DFT results

Calculations on NiO$_3$Si (No. 15) with r²SCAN+rVV10 yield a cell volume per atom of 11 Å³ per atom.
Calculations on Hf substituting for Sc in Y3ScO6 (Cmc21) (1 in 4) with HSE yield a substitution energy E$_{sub}$ of 2.2 eV.
Calculations on a substitutional Ge impurity at the P site (GeP) (site 3 of 3) in As$_3$GaIn$_5$P$_3$ (No. 25) (site fraction 1/6) with LDA (remark: doubtful: it includes the strain energy of another functional's geometry) yield a substitution energy E$_{sub}$ of 1.2 eV.
With HSE, we obtain for a neutral Cu vacancy (VCu) in Ag$_2$Au$_5$Cu (No. 12) (32-atom simulation cell, with respect to the elemental phases) (remark: doubtful: it includes the strain energy of another functional's geometry) a defect formation energy of 0.6 eV.
Calculations on Al$_5$Cu$_2$Ni$_2$Ru (No. 123) with r²SCAN yield an enthalpy of formation of -0.5 eV atom⁻¹.
Calculations on the (11$\bar{2}$0) facet of BiCl$_6$CoTl (No. 149) (6.7-Å-thick slab) with GGA-PBEsol yield a net magnetic moment μ of 0.3 μB/atom.
In experiments on undoped As2Se3 (amorphous), the optical gap is 1.8 eV (bulk glass). Calculations on a substitutional B impurity at the As site (BAs) (6-fold site) in As$_2$Se$_3$ (No. 12) (site fraction 1/12) with TM yield a calculated largest eigenvalue gap in the neighborhood of the Fermi level of 0.775 eV and a calculated energy separation between the highest filled and lowest empty states of 0.775 eV.
As measured, YbCoO3 (Pnma) has a volume of 10.06 Å³/atom (diffraction). Calculations on YbCoO3 (Pnma) with r²SCAN yield a cell volume per atom of 10 Å³ per atom.
With MS0, we obtain for the (110) facet of Ag$_8$Y$_3$ (No. 12) (7.6-Å-thick slab) (remark: doubtful: it includes the strain energy of another functional's geometry) a surface energy per unit area of 0.9 J/m^2.
Calculations on the (110) surface of Ba3Ca (P4/mmm) (10.1 Å film) with r²SCAN yield a work function φ of 2.4 eV.
Calculations on K3RbCd2Cl4Br4 (Amm2) with MS1 (remark: doubtful) yield a reciprocal of the direction-averaged inverse hole effective mass of 1.820 m₀.
With HSE, we obtain for As$_2$GaY$_6$ (No. 189) (remark: doubtful: it includes the strain energy of another functional's geometry) an enthalpy of formation of -0.9 eV atom⁻¹.
Calculations on the (010) facet of AlGa$_2$P$_2$Sb (No. 8) (6.0-Å-thick slab) with GW (G0W0@r²SCAN) yield a calculated bandgap of 1.4 eV.
Calculations on a neutral Se vacancy (VSe) (site 1 of 3) in Mo$_2$S$_5$Se$_3$Ti$_2$ (No. 156) (periodic cell with 36 atoms) with r²SCAN+D3(BJ) yield an average nearest-neighbor outward relaxation at the defect site of 0.009 angstrom and a greatest distance moved by any host atom of 0.086 angstrom.
With HSE03, we obtain for the (100) surface of Au6Ag2Zn3 (C2/m) (9.2 Å film) (remark: doubtful) an electronic density of states near the Fermi level (within about 0.2 eV) of 0.314 states/eV per atom.
With r²SCAN, we obtain for O$_{12}$Ru$_2$Y$_5$ (No. 12) (remark: doubtful: it includes the strain energy of another functional's geometry) an enthalpy of formation of -3.1 eV atom⁻¹.